Relaxed structures from a DFT study of Mn on Cd's site in CdSe (P63mc)

They can include metastable forms and reference structures, such as a clean host or a free molecule. Learned potentials proposed many of the starting structures, and made any amorphous part.

A periodic cell (Cd23MnSe24, charge +2, net moment 3 μB), relaxed in DD-RSH-CAM:
48
Lattice="8.6326 0 -7.0431 -4.3163 7.476 -7.0431 4.3163 7.476 7.0431" pbc="T T T"
Se 4.308 4.977 -7.914
Se 2.15 8.724 -7.924
Se 6.466 8.723 -7.93
Cd 6.473 6.229 -7.062
Cd 4.34 2.488 -7.027
Mn 8.631 2.49 -7.033
Cd -2.158 6.228 -7.03
Cd 2.154 6.232 -7.037
Cd 4.312 9.973 -7.038
Cd 8.634 9.95 -7.037
Se 8.632 2.5 -4.454
Se 4.313 2.493 -4.379
Se -2.151 6.228 -4.38
Se 2.147 6.231 -4.387
Se 6.47 6.238 -4.41
Se -0.001 9.966 -4.41
Se 4.318 9.974 -4.392
Se 8.644 9.966 -4.388
Se 6.48 13.715 -4.411
Cd 2.151 1.241 -3.499
Cd 6.483 1.249 -3.529
Cd 0.002 4.97 -3.492
Cd 4.314 4.993 -3.523
Cd 8.62 4.984 -3.535
Cd -2.165 8.73 -3.538
Cd 2.156 8.723 -3.519
Cd 6.479 8.724 -3.518
Cd 0.004 12.447 -3.518
Cd 4.321 12.469 -3.525
Cd 8.627 12.46 -3.522
Se 4.311 4.983 -0.873
Se 8.633 4.988 -0.885
Se 2.159 8.704 -0.869
Se 6.493 8.719 -0.87
Se 10.844 8.751 -0.85
Se 0.005 12.446 -0.869
Se 4.311 12.463 -0.875
Se 2.095 1.262 -0.844
Se -0.004 4.923 -0.838
Cd 4.298 2.485 -0.02
Cd 2.152 6.216 0.017
Cd 6.477 6.226 0.005
Cd 10.802 6.233 -0.021
Cd 4.326 9.963 -0.018
Se 4.325 9.971 2.64
Se 2.162 6.234 2.664
Se 6.473 6.235 2.653
Cd 2.174 8.73 3.534

A periodic cell (Cd23MnSe24, charge +1, net moment 4 μB), relaxed in DD-RSH-CAM:
48
Lattice="8.6326 0 -7.0431 -4.3163 7.476 -7.0431 4.3163 7.476 7.0431" pbc="T T T"
Cd 2.174 8.726 -10.561
Se 4.296 4.982 -7.915
Se 2.148 8.729 -7.92
Se 6.462 8.719 -7.922
Cd 6.462 6.228 -7.051
Cd 4.334 2.498 -7.023
Mn 8.63 2.488 -7.029
Cd -2.16 6.216 -7.022
Cd 2.144 6.234 -7.033
Cd 8.634 9.95 -7.037
Cd 4.312 9.977 -7.029
Se 4.318 2.489 -4.38
Se 8.641 2.5 -4.446
Se -2.149 6.225 -4.378
Se 2.149 6.231 -4.389
Se 6.469 6.235 -4.403
Se 0.004 9.967 -4.406
Se 4.321 9.975 -4.388
Se 8.643 9.968 -4.393
Se 6.484 13.719 -4.413
Cd 2.149 1.244 -3.499
Cd 0.003 4.97 -3.493
Cd 4.312 4.99 -3.526
Cd 8.623 4.982 -3.524
Cd -2.159 8.725 -3.522
Cd 2.161 8.721 -3.516
Cd 6.482 8.723 -3.522
Cd 0.008 12.452 -3.521
Cd 4.324 12.473 -3.529
Cd 8.627 12.46 -3.519
Se 4.305 4.981 -0.876
Se 8.634 4.993 -0.881
Se 2.155 8.696 -0.873
Se 6.5 8.716 -0.879
Se 10.843 8.756 -0.864
Se 0.003 12.441 -0.877
Se 4.307 12.463 -0.886
Se 2.092 1.254 -0.849
Se -0.014 4.921 -0.845
Cd 4.297 2.487 -0.007
Cd 2.147 6.211 0.024
Cd 6.469 6.226 0.004
Cd 10.809 6.236 -0.016
Cd 4.328 9.961 -0.031
Se 6.476 6.237 2.646
Se 4.334 9.974 2.616
Se 2.162 6.238 2.666
Cd 2.181 8.741 3.518

A periodic cell (Cd23MnSe24, net moment 5 μB), relaxed in DD-RSH-CAM:
48
Lattice="8.6326 0 -7.0431 -4.3163 7.476 -7.0431 4.3163 7.476 7.0431" pbc="T T T"
Cd 4.316 4.985 -10.567
Se 4.301 4.978 -7.918
Se 2.15 8.722 -7.926
Se 6.465 8.715 -7.925
Cd 6.469 6.218 -7.055
Cd 4.318 2.486 -7.032
Mn 8.625 2.488 -7.033
Cd -2.166 6.228 -7.032
Cd 2.148 6.229 -7.04
Cd 4.309 9.964 -7.036
Cd 8.627 9.955 -7.041
Se 4.315 2.491 -4.381
Se 8.641 2.497 -4.441
Se -2.147 6.228 -4.381
Se 2.156 6.234 -4.392
Se 6.476 6.235 -4.404
Se 0.011 9.97 -4.402
Se 4.323 9.973 -4.391
Se 8.643 9.967 -4.393
Se 6.481 13.71 -4.407
Cd 2.156 1.248 -3.498
Cd 6.491 1.252 -3.531
Cd 0.01 4.978 -3.5
Cd 4.319 4.991 -3.524
Cd 8.633 4.982 -3.527
Cd -2.154 8.731 -3.53
Cd 2.166 8.725 -3.516
Cd 6.484 8.724 -3.522
Cd 0.011 12.458 -3.522
Cd 4.326 12.469 -3.524
Se 4.312 4.984 -0.874
Se 8.63 4.981 -0.88
Se 2.151 8.704 -0.871
Se 6.48 8.719 -0.876
Se 10.825 8.748 -0.852
Se -0.002 12.447 -0.873
Se 4.305 12.462 -0.877
Se 2.106 1.26 -0.847
Se -0.004 4.931 -0.849
Cd 4.3 2.485 -0.011
Cd 2.147 6.213 0.015
Cd 6.471 6.227 0.003
Cd 10.791 6.235 -0.016
Cd 4.313 9.963 -0.01
Se 4.326 9.973 2.635
Se 2.164 6.24 2.665
Se 6.482 6.238 2.651
Cd 2.174 8.735 3.538

A periodic cell (Cd23MnSe24, charge -1), relaxed in DD-RSH-CAM:
48
Lattice="8.6326 0 -7.0431 -4.3163 7.476 -7.0431 4.3163 7.476 7.0431" pbc="T T T"
Cd 4.321 5.003 -10.563
Cd 6.435 8.772 -10.603
Se 4.305 4.976 -7.91
Se 2.166 8.731 -7.925
Se 6.468 8.731 -7.934
Cd 6.487 6.227 -7.069
Cd 4.41 2.465 -7.035
Cd -2.155 6.249 -7.036
Cd 2.15 6.238 -7.043
Cd 4.317 9.988 -7.034
Cd 8.629 9.961 -7.033
Se 8.648 2.513 -4.546
Se 4.335 2.498 -4.379
Se -2.137 6.242 -4.378
Se 2.157 6.238 -4.39
Se 6.49 6.238 -4.4
Se 0.019 9.974 -4.402
Se 4.336 9.979 -4.38
Se 8.666 9.971 -4.377
Se 6.49 13.739 -4.411
Cd 6.557 1.302 -3.551
Cd 8.639 4.93 -3.54
Cd 4.329 4.997 -3.515
Cd 2.166 8.729 -3.502
Cd 6.505 8.725 -3.504
Cd 0.009 12.464 -3.512
Cd 4.344 12.488 -3.521
Cd 2.183 1.248 -3.444
Cd 0.009 4.985 -3.447
Cd 10.831 8.748 -3.418
Se 4.299 4.987 -0.861
Se 8.65 5.003 -0.877
Se 2.165 8.709 -0.852
Se 6.517 8.724 -0.857
Se 4.313 12.444 -0.869
Se -0.002 12.459 -0.86
Se 2.09 1.264 -0.824
Se -0.02 4.913 -0.822
Se 10.96 8.829 -0.791
Mn 0.098 2.547 -0.032
Cd 4.28 2.462 -0.03
Cd 2.097 6.195 0.029
Cd 6.474 6.216 -0.002
Cd 10.801 6.332 -0.043
Cd 4.338 9.945 0.015
Se 6.487 6.241 2.652
Se 2.163 6.262 2.684
Se 4.349 9.975 2.658

A periodic cell (Cd23MnSe24, charge -1, net moment 4 μB), relaxed in DD-RSH-CAM:
48
Lattice="8.6326 0 -7.0431 -4.3163 7.476 -7.0431 4.3163 7.476 7.0431" pbc="T T T"
Cd 4.318 4.987 -10.568
Se 4.3 4.977 -7.92
Se 2.15 8.722 -7.929
Se 6.464 8.713 -7.926
Cd 6.467 6.216 -7.056
Cd 4.317 2.485 -7.03
Cd -2.167 6.226 -7.031
Cd 2.146 6.229 -7.041
Cd 4.309 9.963 -7.029
Cd 8.626 9.957 -7.039
Se 8.64 2.497 -4.455
Se 4.315 2.494 -4.381
Se -2.146 6.231 -4.381
Se 2.157 6.235 -4.394
Se 6.477 6.234 -4.406
Se 0.009 9.972 -4.402
Se 4.324 9.971 -4.387
Se 8.645 9.967 -4.391
Se 6.482 13.71 -4.408
Cd 2.157 1.25 -3.5
Cd 6.491 1.254 -3.532
Cd 0.011 4.979 -3.503
Cd 4.32 4.994 -3.521
Cd 8.632 4.979 -3.528
Cd -2.158 8.735 -3.528
Cd 2.162 8.725 -3.514
Cd 6.486 8.722 -3.522
Cd 0.013 12.462 -3.522
Cd 4.328 12.468 -3.521
Se -0.006 4.925 -0.85
Se 4.308 4.984 -0.873
Se 8.631 4.978 -0.883
Se 2.146 8.699 -0.87
Se 6.483 8.714 -0.877
Se -0.004 12.447 -0.874
Se 4.303 12.461 -0.876
Se 2.105 1.26 -0.847
Se 10.831 8.753 -0.848
Mn 0 2.488 0.001
Cd 4.301 2.486 -0.009
Cd 2.142 6.212 0.023
Cd 6.469 6.223 0.004
Cd 10.788 6.237 -0.016
Cd 4.312 9.958 -0.015
Se 4.328 9.973 2.63
Se 2.163 6.243 2.671
Se 6.486 6.239 2.652
Cd 2.177 8.74 3.541
